First-principles data

Measurements on Rb2Te (phase not stated) find an electron affinity of 0.5 eV. DFT (PBEsol) predicts that α-Rb₂Te (010) (11.0 Å film) has an electron affinity of 1.67 eV.
hybrid DFT (HSE06) gives RuSn₄ (110) in Ccce (10.9 Å film) a computed band gap of 0.00 eV.
hybrid DFT (HSE06) predicts that AlCo₂Ga₃ in Pn3̄m (remark: doubtful: it includes the strain energy of another functional's geometry) has an energy of formation of 0.00 eV/atom.
MS0 gives Mg₂Pd₃Sn (112̄0) in P3̄m1 (11.3 Å film) (remark: doubtful: it includes the strain energy of another functional's geometry) a surface energy of 1.12 J/m2.
Measurements on MgO6V2 (C2/m) find a volume of 11.28 Å³/atom (diffraction). DFT (r2SCAN) predicts that MgO₆V₂ in C2/c has a volume of 13.5 Å³/atom.
DFT (PBEsol) predicts that the (010) surface of InGa3AsSb3 in Cm (8.3 Å film) has a surface energy of 0.43 J/m2.
hybrid DFT (HSE06) predicts that a (010) film of CuGe₂Mg₂Ni (about 12 Å thick ({001} on the underlying tetragonal axes), with Zn for the outermost Mg) has a work function of 4.41 eV.
PET-OMat-S (machine-learned potential) predicts that AgW₆ in R3̄ has a volume of 16.3 Å³/atom.
hybrid DFT (HSE06) predicts that the (100) surface of Hf2Zn in I4/mmm (8.0 Å film) has a density of states within about 0.2 eV of the Fermi level of 0.649 states/eV per atom.
DFT (PBEsol) predicts that NbRh₅Zr₆ (001) in Immm (6.9 Å film) has a work function of 4.12 eV.
SCAN+rVV10 predicts that the (101) surface of TaMo3 in P4/nmm (9.2 Å film) has a work function of 3.89 eV.
SevenNet-l3i5 (machine-learned potential) predicts that Al₆BiGa₂P₆Sb in Cm has a shear modulus (Hill average) of 30.04 GPa, a Young's modulus (Hill average) of 77.77 GPa, a highest zone-centre vibration of the computed cell of 391.3 cm⁻¹, an energy of mixing from GaAl3P3Sb and GaAl3P3Bi in the P3m1 structure of 3.536 meV/atom, a Poisson's ratio (Hill average) of 0.295 and a longitudinal speed of sound in a polycrystal of 5.299 km/s.
GW (G0W0 from HSE06) gives a N substitutional on O (N_O) (next to 1 V) in O₁₀TaV₃ in P4̄m2 (5% N) a computed widest gap near the Fermi level of 2.449 eV and a computed gap between filled and empty levels of 2.449 eV.
DFT (r2SCAN) gives a neutral native Rb interstitial (Rbᵢ) in Br₆GeRbSb in P312 (27-atom cell) a net spin moment of the cell of 1 μB.
PET-OMAD-S (machine-learned potential) gives a neutral B interstitial defect (Bᵢ) in C₃Se₂Y₆ in C2/m (33-atom cell, from the pure elements) a defect formation energy of 0.76 eV.
rMS-RPBEl predicts that OS₃Sc₂Sr in Cmc2₁ (remark: doubtful: it includes the strain energy of another functional's geometry) has an energy of mixing from SrSc2O4 and SrSc2S4 in the Cmcm structure of 72.06 meV/atom.